formula	symmetry	system	theory	remark	calculated Eg [eV]	experimental value
HfZrAs3Se	P4mm, #99	+3% biaxial strain in the (110) plane, other dimensions held	LDA	-	0.00	-
TiSiO4	F-43m, #216	on the lattice of SnSiO4	HSE06	-	5.32	-
Pb3Se2Te	C2/m, #12	Immm order	HSE06	-	0.86	-
Zr3GeO8	I-42m, #121	+1.6% biaxial strain in the (001) plane	HSE06@PBE	-	5.91	-
V3NiSi4	R3, #146	-	PBEsol	-	0.00	-
B3 BeS	-	-3% uniaxial strain along [001]	PBE0@PBE	-	4.45	unstrained BeS (F-43m): band gap = 5.5 eV
ScN	P63mc, #186	on the lattice of InN	rSCAN	-	3.15	unstrained ScN (rock salt, Fm-3m): band gap = 1.2 eV (ARPES)
HfZr4WN6	Pm	-	HSE06	-	0.00	-
Hf2ZrSiO8	I-4m2, #119	-	PBEsol	-	4.09	-
AuLi2AsS4	P-42m, #111	-	HSE06	-	1.17	-
ordered Ga0.5Sc0.5N	P4/mmm, #123	-	r2SCAN	-	0.00	-
In2GaAlS5O	Cm	-3.6% uniaxial strain along [010], other dimensions held	HSE06@PBE	-	1.29	-
Si2GeN4	P21/m, #11	+2% uniaxial strain along [100]	GFN1-xTB (tight binding)	-	3.50	-
Be5Zr	P6/mmm	-	PBE	-	0.00	-
Pb2CGe	P63mc, #186	-	PBE+D3(BJ)	-	0.00	-
rock-salt VN	-	-	HSE06	-	0.00	band gap = 0 eV (NaCl type, a metal, no gap)
2H-SnS2	P-3m1, #164	+0.75% shear strain between [11-20] and [0001]	LDA	doubtful: the k-points may have missed a band edge, or a crossing of bands	1.04	unstrained SnS2 (P-3m1): band gap = 2.31 eV
CuIn2SbS2	I-4m2, #119	-	LAK	-	0.00	-
Li2CoSe2	P-4m2, #115	-	PBEsol	not the ground state	0.00	-
ordered Ta0.5Nb0.5N	Pmm2, #25	at 10 GPa	LDA	-	0.00	-
γ-Si3N4	Fd-3m, #227	-	PBE	-	3.33	band gap = 4.8 eV (cubic spinel, powder, soft X-ray absorption and emission spectroscopy)
CsPt2Se3	R-3m	-0.5% biaxial strain in the (0001) plane	PBE	-	1.06	-
ordered Ta0.2Nb0.8N	C2/m, #12	-	optB88-vdW	-	0.00	-
GeSiO4	P21	-	HSE06@PBE	-	6.09	-